Within MACE-MPA-0+D3(BJ) (machine-learned potential), Sr3HfTi2O9 (P4/mmm, No. 123) (under biaxial strain of -1.6% in the (110) plane) is found to have a volume of 12.4 Å³/atom.

Within AM05, HfAu (Pm-3m, No. 221) is found to have a density of states within about 0.2 eV of the Fermi level of 1.190 states/eV per atom, a mean Fermi velocity of 4.039 10⁵ m/s, a shear modulus (Hill average) of 15.36 GPa, an elastic constant C11 of 167.8 GPa, an elastic constant C12 of 165.6 GPa and a Poisson's ratio (Hill average) of 0.455.

Within MACE-MPA-0 (machine-learned potential), LiCrAsI (P3m1) is found to have a bulk modulus of 35 GPa.

h-BN (P63/mmc, No. 194) (at 1.5 GPa) was studied in PBE, where its calculated band gap equals 3.33 eV. Measurements on BN (hexagonal (α-BN), P63/mmc) at ambient pressure find a band gap of 6.0 eV (approximate).

Within PBE, CaNi2Zn3 (P6/mmm, No. 191) is found to have a formation energy of -0.31 eV/atom.

Within PBE+D3(BJ), epsilon-InSe (P-6m2, No. 187) (under biaxial strain of -1.5% in the (0001) plane) is found to have a strain normal to the (0001) plane of 1.103 %.

Mg4ZnSe5 (C2/m, No. 12) was studied in PBE, where its bulk modulus equals 63 GPa.

Within PET-MAD-S 1.6+D3(BJ) (machine-learned potential), HfGeSi2O8 (Imm2, No. 44) (under biaxial strain of +1% in the (001) plane) is found to have a volume of 9.5 Å³/atom.

Within GFN1-xTB (tight binding), Si7Ge (P-43m, No. 215) is found to have a volume of 22.3 Å³/atom.

Within PBE+D3, K2NaAlF6 (Fm-3m) (-0.75% biaxial strain in the (111) plane) is found to have an electron effective mass of 0.54 m_e.

Within PBE+D3(BJ), ZnTe (-1.5% uniaxial strain parallel to [110]) is found to have a calculated band gap of 1.26 eV. In experiments on unstrained ZnTe (F-43m), the band gap is 2.39 eV (2 K).

Within PBEsol, BaCuTiO4 (I4mm, No. 107) (at 8 GPa) is found to have a volume of 11.9 Å³/atom.

Ta2O5 (Cm, No. 8) (shear strain of +1.5% between the [010] and [001] directions) was studied in MACE-MPA-0 (machine-learned potential), where its energy relative to the unstrained cell equals 0.455 meV/atom and its shear stress equals 0.755 GPa.

Within r2SCAN, an isolated sheet of Hf2TiSe6 is found to have a calculated band gap of 0.28 eV.

Within GLLB-SC, Hf3ZrO8 (Amm2, No. 38) is found to have an electron effective mass of 1.20 m_e.

Dy6Co6P17 (I-43m, No. 217) was studied in PBE, where its formation energy equals -0.80 eV/atom.